| Formula | Symmetry | Theory | Mean atomic volume [Å³/atom] | measured |
|---|---|---|---|---|
| tetragonal RuSmSi | No. 129 | r2SCAN | 20.0 | volume 19.50 Å³/atom (diffraction) |
| orthorhombic Ga9Co3Tm2 | No. 63 | r2SCAN | 15.1 | - |